Task: estimate the SevenNet-0 (machine-learned potential) result for monoclinic AsNb<sub>3</sub>P<sub>2</sub> (Cm, monoclinic) (ordered Cm structure with 25% unlike-atom pairs).
Answer: formation energy -0.8 eV per atom

Q: What does GGA-PBEsol give for orthorhombic platinum silicide (Pmmn, orthorhombic)?
A: The formation energy is -0.7 eV per atom.
Experimentally, PtSi (Pnma) has a formation enthalpy of -120 kJ/mol (298.15 K).

Q: What does PBE+D3(BJ) give for orthorhombic tin(IV) sulfide (Imma, orthorhombic)?
A: The formation energy is -0.3 eV per atom.
As measured, SnS2 (P-3m1) has a formation enthalpy of -154 kJ/mol, or -0.532 eV/atom (298 K).

Task: estimate the GGA-PBEsol result for cubic CoMo (Pm-3m, cubic) (remark: not the ground state).
Answer: formation energy 0.3 eV per atom

Q: What does rev-vdW-DF2 give for trigonal HfPtS<sub>2</sub>Se<sub>2</sub> (P3m1, trigonal)?
A: The formation energy is -1.0 eV per atom.

Q: What does GGA-PBEsol give for tetragonal AuGd<sub>2</sub>Sb<sub>4</sub> (P-4m2, tetragonal)?
A: The formation energy is -0.8 eV per atom.

Q: What does GGA-PBEsol give for rhombohedral Ca<sub>3</sub>CdPbPt<sub>3</sub> (R-3m, rhombohedral)?
A: The formation energy is -0.2 eV per atom.

Task: estimate the GGA-PBEsol result for C11b AlCr<sub>2</sub>.
Answer: formation energy -0.1 eV per atom
Experimentally, it has a formation enthalpy of -32.7 kJ/mol (C11).

Q: What does r²SCAN give for cubic AuInPdSb (F-43m, cubic)?
A: The formation energy is 0.1 eV per atom.

Task: estimate the MACE-MPA-0 (machine-learned potential) result for monoclinic lanthanum lutetium oxide (P2<sub>1</sub>/m, monoclinic).
Answer: formation energy -3.7 eV per atom

Q: What does GGA-PBEsol give for CuZn2GaS4 (I-42m)?
A: The formation energy is -0.7 eV per atom.

Q: What does r²SCAN give for hexagonal GaNi<sub>6</sub>Sn (P-6m2, hexagonal) (remark: doubtful: it includes the strain energy of another functional's geometry)?
A: The formation energy is -0.2 eV per atom.

Task: estimate the rSCAN result for hexagonal Al<sub>3</sub>C<sub>5</sub>Ta<sub>3</sub> (P6<sub>3</sub>/mmc, hexagonal) (remark: doubtful: it includes the strain energy of another functional's geometry).
Answer: formation energy -0.4 eV per atom

Task: estimate the PET-MAD-S 1.6 (machine-learned potential) result for skutterudite LaOs<sub>4</sub>Sb<sub>12</sub>.
Answer: formation energy -0.2 eV per atom

Q: What does r2SCAN+rVV10 give for orthorhombic AsGaInSb (Pmm2, orthorhombic) (remark: doubtful: it includes the strain energy of another functional's geometry)?
A: The formation energy is -0.2 eV per atom.

Task: estimate the r²SCAN result for monoclinic S<sub>3</sub>SeSn<sub>6</sub>Te<sub>2</sub> (C2/m, monoclinic).
Answer: formation energy -0.3 eV per atom

Task: estimate the GGA-PBEsol result for cubic CuInPt (F-43m, cubic).
Answer: formation energy -0.1 eV per atom

Task: estimate the rVV10 result for orthorhombic B<sub>2</sub>InSb<sub>3</sub> (Fmm2, orthorhombic).
Answer: formation energy 0.7 eV per atom

Q: What does r²SCAN give for trigonal ordered Ga<sub>0.5</sub>Al<sub>0.5</sub>N (P3m1, trigonal)?
A: The formation energy is -1.1 eV per atom.

Q: What does GGA-PBEsol give for orthorhombic MnO<sub>4</sub>W (Cmmm, orthorhombic)?
A: The formation energy is -2.0 eV per atom.
When MnO4W (monoclinic, P2/c) is measured, the formation enthalpy is -1305 kJ/mol (298 K).

Task: estimate the rev-vdW-DF2 result for monoclinic BiMnS<sub>3</sub> (C2/m, monoclinic).
Answer: formation energy -0.5 eV per atom

Q: What does GGA-PBE give for orthorhombic C<sub>4</sub>Cr<sub>3</sub>Fe (Pmmm, orthorhombic)?
A: The formation energy is 0.2 eV per atom.

Q: What does GGA-PBEsol give for orthorhombic HfO<sub>8</sub>Si<sub>2</sub>Sn (Immm, orthorhombic) (remark: doubtful: it includes the strain energy of another functional's geometry)?
A: The formation energy is -2.5 eV per atom.

Task: estimate the PBE+D3(BJ) result for moncheite (platinum ditelluride).
Answer: formation energy -0.4 eV per atom
In the lab, PtTe2 (P-3m1) shows a formation enthalpy of -81 kJ/mol, or -0.28 eV/atom (powder, 298.15 K, calorimetry).

Task: estimate the GGA-PBE result for trigonal HgSeTeZn (P3m1, trigonal).
Answer: formation energy -0.4 eV per atom

Task: estimate the MACE-MPA-0 (machine-learned potential) result for rhombohedral O<sub>4</sub>SnTi (R-3m, rhombohedral).
Answer: formation energy -2.2 eV per atom

Task: estimate the GGA-PBE result for hexagonal titanium orthosilicate (P6<sub>3</sub>mc, hexagonal) (remark: doubtful: it includes the strain energy of another functional's geometry).
Answer: formation energy -2.8 eV per atom

Task: estimate the PBE+D4 result for InGaO2 (P-6m2).
Answer: formation energy -1.2 eV per atom

Q: What does GGA-PBE give for trigonal Cd<sub>2</sub>PbSe<sub>3</sub> (P-3m1, trigonal)?
A: The formation energy is -0.5 eV per atom.

Task: estimate the LDA result for trigonal AsGa<sub>2</sub>In<sub>2</sub>N<sub>3</sub> (P3m1, trigonal) (remark: doubtful: it includes the strain energy of another functional's geometry).
Answer: formation energy -0.2 eV per atom

Q: What does AM05 give for tetragonal MgP<sub>2</sub>SZn<sub>3</sub> (P4/mmm, tetragonal) (remark: doubtful: it includes the strain energy of another functional's geometry)?
A: The formation energy is -0.1 eV per atom.

Q: What does MACE-MPA-0 (machine-learned potential) give for trigonal N<sub>2</sub>VW (P-3m1, trigonal)?
A: The formation energy is -0.6 eV per atom.